Simulation summary

According to r2SCAN+U+rVV10, Cl$_9$MnNi$_2$Tl$_3$ (R$\bar{3}$m) has a mean atomic volume of 23.7 Å^3/atom.

According to r2SCAN, Zr4IrTe3 (P-6m2) has a mean atomic volume of 23.6 Å^3/atom.

At the r2SCAN level, CoTa$_2$V (Amm2) shows a mean atomic volume of 14.9 Å^3/atom.

At the PBE level, B$_2$BiLaO$_6$ (Pc) shows a mean atomic volume of 12.6 Å^3/atom.

According to HSEsol, AgAlGeSe$_4$ (I$\bar{4}$) has a mean atomic volume of 24.5 Å^3/atom.

According to r2SCAN+U, Br$_6$MnNi$_2$ (P$\bar{3}$1m) has a mean atomic volume of 26.4 Å^3/atom.

According to r2SCAN, LiO$_6$TaW (R3) has a mean atomic volume of 12.6 Å^3/atom.

According to r2SCAN, Al$_4$CoGe$_2$Sc$_2$ (I4/mmm) has a mean atomic volume of 16.8 Å^3/atom.

According to PBE, O$_3$Re (P6$_3$/mmc) has a mean atomic volume of 13.5 Å^3/atom. In the lab, O3Re (Pm-3m) shows a volume of 13.02 Å³/atom (diffraction).

According to PBE, As$_2$Co$_3$Fe$_3$S (P$\bar{6}$2m) has a mean atomic volume of 11.8 Å^3/atom.

According to r2SCAN+rVV10, Bi$_2$Th (I4/mmm) has a mean atomic volume of 31.7 Å^3/atom. Experiment gives Bi2Th (P4/nmm) a volume of 31.27 Å³/atom (diffraction).

At the PBE level, NiAs-type MgTe (P6$_3$/mmc) shows a mean atomic volume of 26.7 Å^3/atom. Experimentally, MgTe (P63mc) has a volume of 32.42 Å³/atom (diffraction).